First-principles data

GePdTe (space group No. 216); SevenNet-l3i5 (machine-learned potential) (remark: without LO-TO splitting); highest-frequency Γ mode without LO–TO splitting 103 cm⁻¹
L10 FePt (space group P4/mmm); LDA (remark: without LO-TO splitting); highest-frequency Γ mode without LO–TO splitting 244 cm⁻¹
B2 iron monosilicide, -1% (110) biaxial strain; HSE (remark: without LO-TO splitting); highest-frequency Γ mode without LO–TO splitting 360 cm⁻¹ [measured: unstrained FeSi (cubic B20, P213): highest zone-centre phonon = 454 cm⁻¹ (single crystal, 4 K, far-infrared reflectivity)]
In4BiSb3 (space group P-43m), +1.6% uniaxial strain along [001]; MACE-MPA-0 (machine-learned potential) (remark: without LO-TO splitting); highest-frequency Γ mode without LO–TO splitting 168 cm⁻¹
ordered Al$_{0.25}$Ga$_{0.75}$P$_{0.75}$Sb$_{0.25}$ (space group No. 156); PET-MAD-S 1.6 (machine-learned potential) (remark: without LO-TO splitting); highest-frequency Γ mode without LO–TO splitting 443 cm⁻¹
Pb6S2SeTe3 (space group C2/m); r²SCAN (remark: without LO-TO splitting); highest-frequency Γ mode without LO–TO splitting 158 cm⁻¹
Al4AsSb3 (space group P3m1); GGA-PBEsol (remark: without LO-TO splitting); highest-frequency Γ mode without LO–TO splitting 351 cm⁻¹
Pb2SnSSe2 (space group P-3m1); GGA-PBEsol (remark: without LO-TO splitting); highest-frequency Γ mode without LO–TO splitting 202 cm⁻¹